- InSb-IV (Cmcm): PBEsol density of states N(E) averaged over approximately E_F ± 0.4 eV 0.380 states/eV per atom
- InVC2 (R3m, No. 160), +1.5% biaxial strain in the (11-20) plane: PBEsol strain perpendicular to the (11-20) plane -1.349 %
- Rb2Sn2H5Br (P4/mmm, No. 123), at 1 GPa: WC volume per atom 19.9 Å³ per atom
- HfS2 (P63/mmc, No. 194): PBEsol0 calculated smallest direct gap 2.384 eV
- NaCdSb (Pnma, No. 62), -2.4% biaxial strain in the (100) plane: r2SCAN calculated smallest direct gap 0.600 eV
- CdSn2GeO4 (Cm): GW (G0W0@PBE) calculated smallest direct gap 2.077 eV
- VNbC2 (R-3m, No. 166): RPBE density of states N(E) averaged over approximately E_F ± 0.2 eV 0.451 states/eV per atom, average v_F 4.689 10⁵ m/s
- BaSrAs (I4/mmm, No. 139): SevenNet-l3i5 (machine-learned potential) (remark: without LO-TO splitting) highest Γ-point phonon frequency 143 1/cm
- RuNiAl3 (I4mm, No. 107), +2% biaxial strain in the (110) plane: SCAN density of states N(E) averaged over approximately E_F ± 0.2 eV 0.297 states/eV per atom
- Cd3SeTe2 (Cm, No. 8), Cm order with 39% unlike pairs: PBEsol heat of formation -0.43 eV/atom
- ordered GaTe0.25Se0.75 (P3m1, No. 156), +1.5% uniaxial strain along [1-100]: HSE06@PBE calculated smallest direct gap 0.938 eV
- NiHgF3 (Pm-3m, No. 221), no spin: SCAN density of states N(E) averaged over approximately E_F ± 0.4 eV 0.722 states/eV per atom
- rock-salt BaO: rev-vdW-DF2 highest zone-center phonon frequency of the computed cell 181.3 1/cm
- ordered WS0.5Se1.5, 2D sheet: PW91 calculated bandgap 1.69 eV
- Ga6P2As3Sb (Cm, No. 8), +2.25% shear strain between [100] and [010]: PBEsol (remark: doubtful: the gap is so narrow that the bands may be crossed or inverted) calculated bandgap 0.14 eV
- ordered Ta0.5Nb0.5Ru (P4/mmm, No. 123): MACE-MPA-0 (machine-learned potential) (remark: without LO-TO splitting) highest Γ-point phonon frequency 183 1/cm
- Ag3Cu3Sn2 (Pmm2, No. 25): PBEsol+D3 (remark: doubtful: it includes the strain energy of another functional's geometry) heat of formation -0.04 eV/atom
- Na3Cl2Br (P-6m2, No. 187), +3% biaxial strain in the (0001) plane: GW (G0W0@PBE) calculated smallest direct gap 6.532 eV
- tetragonal BaTiO3 (P4mm), on the lattice of PbTiO3: GW (G0W0@PBE) calculated smallest direct gap 4.173 eV [observed: unstrained BaTiO3 (tetragonal, P4mm): smallest direct gap 3.13 eV (single crystal, 298 K, from k^2 extrapolation, optical absorption edge)]
- GaAl3N4 (P-43m): PBE0 calculated bandgap 5.38 eV [observed: GaAl3N4 (alloy, P63mc): band gap 5.2 eV (film, doped, 295 K, photoluminescence)]
- B6AlSb7 (Cm), +2.4% uniaxial strain along [100], other dimensions held: PBE E_strained − E_unstrained 5.696 meV atom⁻¹, uniaxial normal stress (compression negative) 3.805 GPa
- SnZrS2Te2 (P-6m2, No. 187): optB88-vdW heat of formation -0.55 eV/atom
- ordered YAlGe0.75Si0.25 (Amm2, No. 38), +2% biaxial strain in the (001) plane: PBE density of states N(E) averaged over approximately E_F ± 0.4 eV 0.315 states/eV per atom
- CuAu-I-type GaAs0.5Sb0.5: LDA (remark: doubtful) Hill shear modulus 35.84 GPa, Young's modulus (Voigt–Reuss–Hill average) 90.35 GPa, elastic constant C11 114.9 GPa, elastic constant C12 29.31 GPa, elastic constant C13 44.65 GPa, elastic constant C33 99.16 GPa
- GeHf2N4 (Pm, No. 6): PBEsol effective mass of electrons 0.41 m₀
- NaYAsBr (R3m, No. 160): BLYP calculated bandgap 2.33 eV
- Y2Ti2O3S3 (P-4m2), at 7.5 GPa: LDA magnetic moment per atom 0.00 μ_B/atom
- cubic perovskite PbMoO3 (Pm-3m), at 2 GPa: PET-OMat-S (machine-learned potential) volume per atom 13.5 Å³ per atom
- CoAl2O4 spinel, -2.4% uniaxial strain along [110]: LDA (remark: doubtful) harmonic average of the effective mass of holes over crystal directions 3.845 m₀
- ordered Sn0.125Ge0.625Si0.25 (P3m1, No. 156), -1.5% uniaxial strain along [0001], other dimensions held: r²SCAN+D3(BJ) density of states N(E) averaged over approximately E_F ± 0.2 eV 0.056 states/eV per atom, E_strained − E_unstrained 2.909 meV atom⁻¹, uniaxial normal stress (compression negative) -2.681 GPa
- SrIr2 (Fd-3m), +2% biaxial strain in the (001) plane, other dimensions held: PBEsol mean distance to the closest neighbouring atom 2.881 Å, shortest Sr nearest-neighbour distance 3.182 Å, longest Sr bond length in the first coordination shell 3.356 Å
- CsLi2Sb (Fm-3m, No. 225): PBEsol volume per atom 27.4 Å³ per atom